Calculated properties

infinite-layer SrCuO2, uniaxial [100] strain of +1.5% by HSE06 -> atomic volume 13 A^3/atom
Ag2HgGeS3Te in Cm, +3% biaxial strain in the (001) plane by r²SCAN -> atomic volume 25 A^3/atom
ordered Mg0.25Zn0.75Te in No. 115 by MS-B86bl -> atomic volume 30 A^3/atom
Mg3SSe2 in Immm, +1% biaxial strain in the (001) plane by PET-OMat-S (machine-learned potential) -> atomic volume 20 A^3/atom
Mg1 S4 Sn1 Tl2 in No. 121 by GGA-PBEsol -> atomic volume 24 A^3/atom
InAl2GaAs2Sb2 in Pm, -0.75% biaxial strain in the (010) plane by HSE06 -> atomic volume 27 A^3/atom
roquesite (copper indium disulfide), +1% biaxial strain parallel to (001) by PET-MAD-S 1.6 (machine-learned potential) -> atomic volume 21 A^3/atom [measured: unstrained CuInS2 (I-42d): volume = 21.22 Å³/atom (diffraction)]
Ni1 Pt1 Si2 in No. 26 by r²SCAN -> atomic volume 13 A^3/atom
Be2Zn2TeSe3 in Pm, +2% biaxial strain in the (100) plane by optB88-vdW -> atomic volume 22 A^3/atom
Mg3 S5 Se2 Zn4 in No. 160 by PBEsol+D3 -> atomic volume 21 A^3/atom
B1 Sb1 Si2 in No. 122 by GGA-PBEsol -> atomic volume 18 A^3/atom
Ba1 Cu1 Sn3 in No. 107, -0.5% biaxial strain parallel to (100) by r²SCAN -> atomic volume 27 A^3/atom